Computed values

Crystal, Symmetry, System, Functional, Remark, Result, expt.
Na2MgPb, "P63/mmc, hexagonal", -, LDA, -, calculated E_gap 0.00 eV, "band gap = 0 eV (metallic, no gap)"
Cd2SnSe2Te, "I4/mmm, tetragonal", -, r²SCAN, -, density of electronic states g(E) within roughly 0.2 eV on either side of the Fermi level 0.182 states/eV per atom, -
Ru6PbGe, "P-6m2, hexagonal", -, r²SCAN, -, density of electronic states g(E) within roughly 0.2 eV on either side of the Fermi level 0.906 states/eV per atom; electron spin polarization in an energy window around EF -38.23 %; maximum local spin moment 0.862 Bohr magnetons, -
tetragonal bismuth oxychloride, -, at 8 GPa, HSE06@PBE, "doubtful: the step to a band edge, which was taken from another method's bands, may not hold here", calculated E_gap 3.79 eV, BiOCl (P4/nmm) at ambient pressure: band gap = 3.2 eV (indirect)
Sn2Si3CGe4, "Imm2, orthorhombic", biaxially strained by +2% in the (001) plane, PET-OMAD-S (machine-learned potential), -, strain energy Es 5.761 meV atom⁻¹; average in-plane stress (σxx + σyy)/2 (tensile > 0) 2.126 GPa, -
NaGa4, "I4/mmm, tetragonal", uniaxially strained by +0.5% along [001], LDA, -, calculated E_gap 0.00 eV, -
HgZnSeTe, R3m, -, Stillinger-Weber (force field), -, compression modulus 53 GPa, -
LiAgF4, "P21/c, monoclinic", uniaxially strained by +1.5% along [100], PBEsol, -, distance from silver to the furthest atom in its first coordination sphere 1.929 angstrom; average lateral strain -0.463 %, -
SiO2 (silica), "C2/c, monoclinic", uniaxially strained by +1.5% along [001], BKS (force field), doubtful: it relaxed to a cell whose proportions differ from the given one's by over 8%, strain energy Es 0.715 meV atom⁻¹; stress along the uniaxial loading direction (positive for tension) 1.142 GPa, -
TaWCN, R3m, +3% uniaxial strain along [0001], TPSS, -, density of electronic states g(E) within roughly 0.2 eV on either side of the Fermi level 0.298 states/eV per atom; mean Fermi speed 6.808 10⁵ m/s, -
Hf3AlC2 MAX phase, P63/mmc, -, MACE-MPA-0 (machine-learned potential), -, Hill shear modulus 117.3 GPa; Young's modulus (Voigt–Reuss–Hill average) 288.1 GPa; elastic stiffness constant C11 348.2 GPa; elastic stiffness constant C12 96.16 GPa; elastic stiffness constant C13 95.58 GPa; elastic stiffness constant C33 316.2 GPa, -
HfZrTi2Se8, "Pmm2, orthorhombic", "(001) in-plane biaxial strain of +2%, no out-of-plane cell relaxation", PBE, "doubtful: the average over energy may be far from the value at the Fermi level itself, and can even change the other way", density of electronic states g(E) within roughly 0.4 eV on either side of the Fermi level 0.320 states/eV per atom, -
Mn3Co6Ga2Sn, P-3m1, -3.6% uniaxial strain along [0001], PBE, "doubtful: the average over energy may be far from the value at the Fermi level itself, and can even change the other way", electron spin polarization in an energy window around EF 64.54 %, -
GeSi3O8, "C2, monoclinic", "(001) in-plane biaxial strain of +2%, no out-of-plane cell relaxation", PBE+D3(BJ), -, harmonic mean of the directional hole effective masses 2.401 m_0, -
Pd2Ni2GeSi3, "Pm, monoclinic", -, LAK, doubtful: it includes the strain energy of another functional's geometry, heat of formation -0.26 eV atom⁻¹, -
hcp palladium, -, -, EAM (force field), -, Hill shear modulus 50.13 GPa; Young's modulus (Voigt–Reuss–Hill average) 138.5 GPa; elastic stiffness constant C11 278.1 GPa; elastic stiffness constant C12 173.0 GPa; elastic stiffness constant C13 136.4 GPa; elastic stiffness constant C33 304.1 GPa, "Pd (Fm-3m): Young's modulus = 113 GPa (polycrystal, 291 K, cast, static or longitudinal vibrations); Pd (fcc (A1), Fm-3m): shear modulus = 43.44 GPa"
CaCoF4, "Cmmm, orthorhombic", -, PBEsol+U, -, V/N 13.4 Å³ per atom, -
Sn5S2Se2Te, "Imm2, orthorhombic", biaxially strained by +1.5% in the (010) plane, LDA, -, V/N 26.5 Å³ per atom, -
La2Ni4Zn3Ge3, "P6/mmm, hexagonal", biaxially strained by +2.4% in the (0001) plane, PBEsol, -, V/N 16.4 Å³ per atom, -
Mg6CdSn, P4/mmm, -, LDA, doubtful: the cell isn't fully relaxed, density of electronic states g(E) within roughly 0.2 eV on either side of the Fermi level 0.402 states/eV per atom, -
Sn2Si, "Imma, orthorhombic", uniaxially strained by +1% along [010], vdW-DF, -, density of electronic states g(E) within roughly 0.2 eV on either side of the Fermi level 0.113 states/eV per atom; strain energy Es 0.586 meV atom⁻¹; stress along the uniaxial loading direction (positive for tension) 0.570 GPa, -
Hf3NbTi2C6, C2/m, "+1% biaxial strain in the (001) plane, other dimensions held", PET-MAD-S 1.6 (machine-learned potential), -, strain energy Es 4.052 meV atom⁻¹; average in-plane stress (σxx + σyy)/2 (tensile > 0) 5.554 GPa, -
CdMgSSe, "Cm, monoclinic", -, PET-OMat-S (machine-learned potential), -, heat of formation -0.97 eV atom⁻¹, -
Sr2NF (strontium nitride fluoride), "R-3m, rhombohedral", -, optB88-vdW, -, Hill shear modulus 40.55 GPa; Young's modulus (Voigt–Reuss–Hill average) 100.2 GPa; elastic stiffness constant C11 134.5 GPa; elastic stiffness constant C12 35.21 GPa; elastic stiffness constant C13 35.47 GPa, -
InAlPAs, "R3m, rhombohedral", -, r²SCAN, -, V/N 24.3 Å³ per atom, -
MoSe2, -, sheet, PBE, -, IP 5.35 eV, -
spinel cadmium thioaluminate, -, -, LDA, -, calculated E_gap 2.41 eV, "CdAl2S4 (I-4): band gap = 3.94 eV (single crystal, 85 K, transmittance and reflectance)"
GdScO3 (gadolinium scandate), "Pnma, orthorhombic", uniaxially strained by +3% along [100], PET-OMat-S (machine-learned potential), -, V/N 12.9 Å³ per atom, unstrained GdScO3 (Pnma): volume = 12.47 Å³/atom (diffraction)
NbWTa2S3Te3Se2, "P3m1, trigonal", biaxially strained by -1% in the (0001) plane, r²SCAN, doubtful: it includes the strain energy of another functional's geometry, strain energy Es -0.583 meV atom⁻¹, -
Ge2ZrTiO6, "P4mm, tetragonal", -, MACE-MPA-0 (machine-learned potential), -, V/N 13.8 Å³ per atom, -
LiBiO3 (lithium bismuthate), "R-3, rhombohedral", -, HSE06@PBE, -, calculated Eg (direct) 2.882 eV, LiBiO3 (Pccn): optical gap = 1.8 eV (diffuse reflectance)
TaC (tantalum carbide), "F-43m, cubic", -, r2SCAN+rVV10, -, V/N 13.9 Å³ per atom, TaC (Fm-3m): volume = 11.04 Å³/atom (diffraction)